Computed values

## lanthanum lutetium sulfide (LaLuS₃) (space group P2₁/m), (100) facet, 6.9 Å film
HSE06@PBE results
calculated band gap Eg: 3.35 eV

## ordered Hf₀.₅Zr₀.₅STe₀.₂₅Se₀.₇₅, free-standing 2D crystal
GGA-PBEsol results
calculated band gap Eg: 0.30 eV

## In2Ga4As3P3 (space group Cm)
HSE06 results
calculated band gap Eg: 1.34 eV

## LaSO (space group Cmce), (110) facet, 5.4 Å film
r²SCAN results
calculated band gap Eg: 2.48 eV
observed: bulk LaSO (Cmce): band gap = 2.56 eV (powder, diffuse reflectance)

## Janus SnSSe (space group P3m1)
PBE+D3(BJ) results
calculated band gap Eg: 0.76 eV
observed: SnSSe (alloy, P-3m1): band gap = 1.59 eV (nanostructure, diffuse reflectance)

## antipolar orthorhombic ZrO₂
GGA-PBEsol results
calculated band gap Eg: 3.54 eV
observed: ZrO2 (phase not stated): band gap = 5.8 eV (gate oxide)

## copper oxide (CuO), (101)-oriented slab, about 8 Å thick, with S for the outermost O
GGA-PBE results
calculated band gap Eg: 0.00 eV

## orthorhombic GeS (space group Pnma), sheet, 2 layers
vdW-DF-cx results
calculated band gap Eg: 1.41 eV
observed: GeS (Pnma): band gap = 1.6 eV (nanostructure, 60 layers, absorption edge)